First-principles data

r²SCAN gives PtRhMn6 (P4/mmm) a highest magnetic moment on any atom of 3.92 μB, a μ0M of 0.73 T, a magnitude of the spin polarization at the Fermi level of 43 % and an energy of the lowest non-ferromagnetic order relative to the ferromagnetic state of -249 meV per magnetic atom. As measured, Mn3Rh0.5Pt0.5 (alloy) has an ordered moment of 3.5 μB (for Mn, 77 K, neutron diffraction).

r2SCAN+U gives LaNiO4 (P-1) a highest magnetic moment on any atom of 0.92 μB, a μ0M of 0.00 T and an energy of the lowest non-ferromagnetic order relative to the ferromagnetic state of -5 meV per magnetic atom.

r²SCAN predicts that La2Mn3CuGe4 (P-4m2) (remark: the magnetic order is undecided) has a highest magnetic moment on any atom of 3.74 μB, a μ0M of 0.00 T, a magnitude of the spin polarization at the Fermi level of 0.00 % and an energy of the lowest non-ferromagnetic order relative to the ferromagnetic state of -33.5 meV per magnetic atom.

r²SCAN gives Lu2BeSi (P21/m) a highest magnetic moment on any atom of 0.08 μB, a μ0M of 0.07 T, a magnitude of the spin polarization at the Fermi level of 14 % and an energy of the lowest non-ferromagnetic order relative to the ferromagnetic state of 7 meV per magnetic atom.

r²SCAN predicts that IrLa4O7 (C2/m) (remark: the magnetic order is undecided) has a highest magnetic moment on any atom of 0.17 μB, a μ0M of 0.02 T, a magnitude of the spin polarization at the Fermi level of 26 % and an energy of the lowest non-ferromagnetic order relative to the ferromagnetic state of 0.0 meV per magnetic atom.

r2SCAN+U gives double perovskite MnNiDy2O6 (remark: 4f moments left out) a highest magnetic moment on any atom of 2.70 μB, a μ0M of 0.54 T and an energy of the lowest non-ferromagnetic order relative to the ferromagnetic state of 13 meV per magnetic atom.

r²SCAN gives ZrCoGe2 (Pbam) a highest magnetic moment on any atom of 1.13 μB, a μ0M of 0.00 T, a magnitude of the spin polarization at the Fermi level of 0.00 % and an energy of the lowest non-ferromagnetic order relative to the ferromagnetic state of -5 meV per magnetic atom.

r2SCAN+U gives CuLaO3 (Pm-3m) a highest magnetic moment on any atom of 0.77 μB, a μ0M of 0.00 T and an energy of the lowest non-ferromagnetic order relative to the ferromagnetic state of -137 meV per magnetic atom.

r²SCAN gives pyrochlore Sn2Gd2O7 a highest magnetic moment on any atom of 6.85 μB, a μ0M of 0.00 T and an energy of the lowest non-ferromagnetic order relative to the ferromagnetic state of -3 meV per magnetic atom. Experiment gives it an ordered moment of 6 μB (pyrochlore, for Gd, 0.1 K, powder neutron diffraction).

r2SCAN+U predicts that Ca2V3O8 (C2/m) (remark: the magnetic order is undecided) has a highest magnetic moment on any atom of 0.81 μB, a μ0M of 0.22 T and an energy of the lowest non-ferromagnetic order relative to the ferromagnetic state of 0.0 meV per magnetic atom.

r²SCAN predicts that CuSr2O2Se (P4/mmm) has a highest magnetic moment on any atom of 0.49 μB, a μ0M of 0.00 T and an energy of the lowest non-ferromagnetic order relative to the ferromagnetic state of -67 meV per magnetic atom.

r²SCAN gives Co2Lu2Cl (P63/mmc) (remark: the magnetic order is undecided) a highest magnetic moment on any atom of 1.58 μB, a μ0M of 0.32 T, a magnitude of the spin polarization at the Fermi level of 4 % and an energy of the lowest non-ferromagnetic order relative to the ferromagnetic state of 2 meV per magnetic atom.

r²SCAN gives FeRhS4 (P21/c) a highest magnetic moment on any atom of 0.50 μB, a μ0M of 0.12 T, a magnitude of the spin polarization at the Fermi level of 72 % and an energy of the lowest non-ferromagnetic order relative to the ferromagnetic state of 12 meV per magnetic atom.

r²SCAN gives Co3LaSiB (P6/mmm) a highest magnetic moment on any atom of 0.31 μB, a μ0M of 0.00 T, a magnitude of the spin polarization at the Fermi level of 0.00 % and an energy of the lowest non-ferromagnetic order relative to the ferromagnetic state of -7 meV per magnetic atom.

r²SCAN gives Be3Mn2B2 (C2/m) a highest magnetic moment on any atom of 1.94 μB, a μ0M of 0.00 T, a magnitude of the spin polarization at the Fermi level of 0.00 % and an energy of the lowest non-ferromagnetic order relative to the ferromagnetic state of -21 meV per magnetic atom.

r²SCAN gives Fe3Ti2Si (P63/mmc) a highest magnetic moment on any atom of 2.14 μB, a μ0M of 0.61 T and a magnitude of the spin polarization at the Fermi level of 34 %.

r2SCAN+U gives Mn2P3O12 (R-3) (remark: the magnetic order is undecided) a highest magnetic moment on any atom of 2.63 μB, a μ0M of 0.06 T and a magnitude of the spin polarization at the Fermi level of 99 %.

r2SCAN+U predicts that CoMgAs2O7 (P21/c) has a highest magnetic moment on any atom of 2.57 μB, a μ0M of 0.00 T and an energy of the lowest non-ferromagnetic order relative to the ferromagnetic state of -1 meV per magnetic atom.

r2SCAN+U predicts that VRbF3 (Pm-3m) has a highest magnetic moment on any atom of 2.28 μB, a μ0M of 0.00 T and an energy of the lowest non-ferromagnetic order relative to the ferromagnetic state of -32 meV per magnetic atom.

r²SCAN predicts that Ni2UGe2 (I4/mmm) has a highest magnetic moment on any atom of 2.36 μB, a μ0M of 0.00 T, a magnitude of the spin polarization at the Fermi level of 0.00 % and an energy of the lowest non-ferromagnetic order relative to the ferromagnetic state of -249 meV per magnetic atom.

r2SCAN+U gives perovskite CrInO3 a highest magnetic moment on any atom of 2.41 μB, a μ0M of 0.00 T and an energy of the lowest non-ferromagnetic order relative to the ferromagnetic state of -17 meV per magnetic atom. As measured, CrInO3 (Pnma) has an ordered moment of 2.5 μB (for Cr, 1.5 K, neutron powder diffraction).

r²SCAN predicts that monoclinic Co2NiSe4 has a highest magnetic moment on any atom of 0.93 μB, a μ0M of 0.00 T, a magnitude of the spin polarization at the Fermi level of 0.00 % and an energy of the lowest non-ferromagnetic order relative to the ferromagnetic state of -41 meV per magnetic atom.

r²SCAN gives C15 Cr2Hf a highest magnetic moment on any atom of 2.10 μB, a μ0M of 0.00 T, a magnitude of the spin polarization at the Fermi level of 0.00 % and an energy of the lowest non-ferromagnetic order relative to the ferromagnetic state of -16 meV per magnetic atom.

r²SCAN predicts that InMnO3 (P63/mmc) (remark: the magnetic order is undecided) has a highest magnetic moment on any atom of 3.13 μB and a μ0M of 0.00 T. Experimentally, InMnO3 (hexagonal manganite, P63cm) has an ordered moment of 3.25 μB (for Mn, 1.5 K, neutron powder diffraction).

r²SCAN predicts that LaCr4Al8 (I4/mmm) has a highest magnetic moment on any atom of 3.02 μB, a μ0M of 0.00 T, a magnitude of the spin polarization at the Fermi level of 0.00 % and an energy of the lowest non-ferromagnetic order relative to the ferromagnetic state of -403 meV per magnetic atom.

r²SCAN gives Gd2Ge2O7 (P1) (remark: the magnetic order is undecided) a highest magnetic moment on any atom of 6.88 μB, a μ0M of 0.00 T and an energy of the lowest non-ferromagnetic order relative to the ferromagnetic state of -1 meV per magnetic atom.

r2SCAN+U predicts that Fe4MgBaO7 (Cc) has a highest magnetic moment on any atom of 3.68 μB, a μ0M of 0.00 T and an energy of the lowest non-ferromagnetic order relative to the ferromagnetic state of -114 meV per magnetic atom.

r²SCAN predicts that Co8NbHf3 (R3m) has a highest magnetic moment on any atom of 1.45 μB, a μ0M of 0.67 T, a magnitude of the spin polarization at the Fermi level of 29 % and an energy of the lowest non-ferromagnetic order relative to the ferromagnetic state of 11 meV per magnetic atom.

r2SCAN+rVV10 gives WCrSe4 (P-6m2) (remark: the magnetic order is undecided) a highest magnetic moment on any atom of 2.19 μB, a μ0M of 0.00 T and a magnitude of the spin polarization at the Fermi level of 0.00 %.

r²SCAN gives Pd2V8O15 (C2/c) a highest magnetic moment on any atom of 1.51 μB and a μ0M of 0.81 T.

r²SCAN predicts that zircon-type VGdO4 has a highest magnetic moment on any atom of 6.88 μB, a μ0M of 0.00 T and an energy of the lowest non-ferromagnetic order relative to the ferromagnetic state of -1 meV per magnetic atom.

r²SCAN gives NiCrTiS4 (Cm) (remark: the magnetic order is undecided) a highest magnetic moment on any atom of 2.68 μB, a μ0M of 0.00 T, a magnitude of the spin polarization at the Fermi level of 0.00 % and an energy of the lowest non-ferromagnetic order relative to the ferromagnetic state of -13 meV per magnetic atom.